r2SCAN predicts that FeWO₄ (space group P1̄) has a volume of 11.0 Å³ per atom. In the lab, FeWO4 (P2/c) shows a volume of 11.13 Å³/atom (diffraction).
MACE-MPA-0 (machine-learned potential) predicts that BaSr₂CaTe₄ (space group P2/m) has a formation energy of -1.73 eV per atom.
r2SCAN gives Ag₃TaSSe₃ (space group R3m) a formation energy of -0.52 eV per atom.
r²SCAN+rVV10 predicts that MoTi₂S₄Se₂ (space group P3̄m1) has a volume of 19.6 Å³ per atom.
HSE06 predicts that CoPtNiSi₃ (space group Pmm2) (uniaxial ε_[100] = -3.6%, ε⊥ = 0) has a calculated band gap of 0.00 eV.
PBEsol gives HfTi₂PdNi₃P₄ (space group Pm) (+1% (001) biaxial strain) a density of states within about 0.4 eV of the Fermi level of 0.388 states/eV per atom, an energy relative to the unstrained cell of 2.602 meV/atom and a mean in-plane stress, positive in tension of 2.915 GPa.
PBEsol predicts that MgFe₂B₂ (space group I4/mmm) (remark: not the ground state) has a density of 5.367 g/cm³, a mean distance to the nearest neighbour of 2.079 Å, a lattice constant a of 3.361 Å, a lattice constant c of 8.633 Å and a mean distance from the Fe site to its 4 nearest neighbours of 2.089 Å.
mBEEF predicts that CdLaAu₂Zn₂ (space group P3̄m1) (+2.25% [112̄0] uniaxial strain) has a calculated band gap of 0.00 eV.
PBEsol gives elpasolite Cs₂NaYBr₆ (+0.8% (001) biaxial strain) a mean electronic relative permittivity of 3.154, a long-wavelength refractive index (mean over directions) of 1.776 and a birefringence (extraordinary less ordinary index) of 0.000.
rMS-RPBEl predicts that Ru₂Sn₃Pb (space group Fmm2) has a formation energy of -0.05 eV per atom.
rSCAN gives NaAgZn2F6 (space group P4/mmm) a calculated smallest direct gap of 3.292 eV.
v2-sregTM predicts that Pt₅S₃Se₆Te (space group P3m1) (+2.25% (0001) biaxial strain) has a density of states within about 0.4 eV of the Fermi level of 0.268 states/eV per atom.